KC8 in Fddd by PBE -> a 4.979 Å, lattice parameter b 8.624 Å, unit-cell parameter c 21.49 Å, D_calc 1.946 g/cc, avg. NN distance rNN 1.615 Å; vs measured: a = 4.96 Å (face-centred orthorhombic stage-1 KC8, XRD, on the paper's own axes)
InAl3AsBi3 in Cm, -2.4% biaxial strain in the (001) plane by r2SCAN -> a 14.34 Å, lattice parameter b 4.333 Å, unit-cell parameter c 7.838 Å, D_calc 6.195 g/cc, avg. NN distance rNN 2.618 Å, shortest Al–X distance (X in the first shell) 2.451 Å
VSn2S6 in P-3m1, #164 by PBE+D3(BJ) -> a 3.548 Å, unit-cell parameter c 16.96 Å, D_calc 4.317 g/cc, avg. NN distance rNN 2.509 Å
Ag2CuSn in P3m1, at 5 GPa by r2SCAN -> a 3.012 Å, unit-cell parameter c 8.752 Å, D_calc 9.610 g/cc, avg. NN distance rNN 2.706 Å, shortest Ag–X distance (X in the first shell) 2.636 Å, distance from Ag to its farthest first-shell neighbor 3.012 Å